Computed values

When a neutral Pt vacancy (VPt) (4-fold site) in tetragonal Sr2Pt3PdAl4 (P-4m2, no. 115) (30-atom cell, from the pure elements) is calculated with HSE (remark: doubtful: it includes the strain energy of another functional's geometry), the ΔEf is 2.61 eV. When a tetragonal Fe2Al(101) slab (I4/mmm, no. 139) (13.6 Å film) is calculated with N12, the total magnetic moment per atom is 1.39 μ_B/atom. We ran r²SCAN on a trigonal LiCaGaF6(11-20) slab (P312, no. 149) (5.1 Å film) and found that its VBM depth below vacuum is 8.68 eV. We ran r²SCAN on tetragonal La5Ag4Cu (P4/mmm, no. 123) and found that its E_f is -0.23 eV/atom. We ran PBEsol+DMFT on Sc substituting for Mo (site 1 of 3) in Mo3SnS7Te (P3m1) (1 in 9) and found that its largest lasting magnetic moment of any d shell in the paramagnetic regime is 0.184 μB and its instantaneous d-shell moment (maximum over sites) is 1.768 μB. When substitutional Na on the Li site (NaLi) (site 1 of 2) in wurtz-kesterite Li2ZnSnS4 (1 in 8) is calculated with HISS, the computed maximum gap around the Fermi energy is 4.030 eV and the computed HOMO-LUMO energy gap ΔEHL is 4.030 eV. In experiments on undoped Li2ZnSnS4 (Pc), the band gap is 2.87 eV (powder, diffuse reflectance). We ran HSE on monoclinic Rb3KZn2Pb2 (Pm, no. 6) and found that its Pb–neighbour distance averaged over the 2 closest atoms is 2.684 Å. We ran HSE on substitutional Sn on the As site (SnAs) in orthorhombic In2Al2P3As (Fmm2, no. 42) (1 in 4) and found that its substitutional energy is 2.47 eV. When orthorhombic Ag4CdHgBr8 (Amm2, no. 38) is calculated with M06, the computed electronic band gap is 3.21 eV. We ran N12 on neutral N in an interstitial position (N_i) in monoclinic La2Ag3Cu2 (C2/m, no. 12) (28-atom cell, from the pure elements) (remark: doubtful: it includes the strain energy of another functional's geometry) and found that its ΔEf is -0.95 eV. We ran HSE on a tetragonal Co2NiB(100) slab (I-4, no. 82) (8.4 Å film) and found that its work function φ is 4.44 eV. We ran r²SCAN on tetragonal NbSiSb (P4/nmm, no. 129) and found that its computed electronic band gap is 0.00 eV.